We ran r2SCAN+rVV10 on tetragonal Sr2Ag4Sb3As (No. 115) and found that its volume is 25 Å³ per atom.
When tetragonal Ti3CrCo2 (No. 123) is calculated with DFT-r2SCAN, the volume is 14 Å³ per atom.
When cubic AgSnSb (No. 216) is calculated with r2SCAN+rVV10, the volume is 26 Å³ per atom.
We ran r2SCAN+rVV10 on monoclinic TlSb (No. 12) and found that its volume is 32 Å³ per atom. In the lab, TlSb (Pm-3m) shows a volume of 28.76 Å³/atom (diffraction).
We ran r2SCAN+U on Sr2NiTiO6 (Fm-3m) and found that its volume is 11 Å³ per atom.
We ran DFT-r2SCAN on tetragonal MgPdCu2 (No. 123) and found that its volume is 14 Å³ per atom.
When SrCuGa2 (R-3m) is calculated with DFT-r2SCAN, the volume is 22 Å³ per atom.
When C16H12Cl2O2 (P-1) is calculated with r2SCAN+rVV10, the volume is 10 Å³ per atom.
We ran r2SCAN+rVV10 on rhombohedral Na3Sc3SnSe8 (No. 166) and found that its volume is 24 Å³ per atom.
When tetragonal Ca5PtAg4 (No. 123) is calculated with DFT-r2SCAN, the volume is 24 Å³ per atom.
We ran DFT-r2SCAN on tetragonal Fe6GaGe (No. 123) and found that its volume is 12 Å³ per atom.
We ran DFT-r2SCAN on Heusler Co2FeIn (No. 225) and found that its volume is 13 Å³ per atom. Measurements on it find a volume of 11.67 Å³/atom (diffraction).